First-principles data

Al8N5P3 (space group P3m1, no. 156) by PET-OMat-S (machine-learned potential) (remark: without LO-TO splitting) => top optical phonon 774 cm⁻¹
WMoSe4 (space group P-6m2, no. 187), +0.75% biaxial strain in the (0001) plane by PET-OMat-S+D3(BJ) (machine-learned potential) (remark: without LO-TO splitting) => top optical phonon 345 cm⁻¹
In2GaAlO6 (space group Cm, no. 8) by GGA-PBE (remark: without LO-TO splitting) => top optical phonon 680 cm⁻¹
WMoSi4 (space group P2, no. 3) by PET-OMat-S (machine-learned potential) (remark: without LO-TO splitting) => top optical phonon 429 cm⁻¹
RbN2 (space group I4/mmm, no. 139) by LDA (remark: without LO-TO splitting) => top optical phonon 1952 cm⁻¹
rhombohedral barium metatitanate by PET-OMat-S+D3(BJ) (machine-learned potential) (remark: without LO-TO splitting) => top optical phonon 528 cm⁻¹ [experiment: highest zone-centre phonon 522 cm⁻¹ (single crystal, Raman scattering)]
Sc5Al2N7 (space group C2/m, no. 12) by SevenNet-l3i5 (machine-learned potential) (remark: without LO-TO splitting) => top optical phonon 682 cm⁻¹
DyY (space group R-3m) by PET-OMat-S (machine-learned potential) (remark: without LO-TO splitting) => top optical phonon 110 cm⁻¹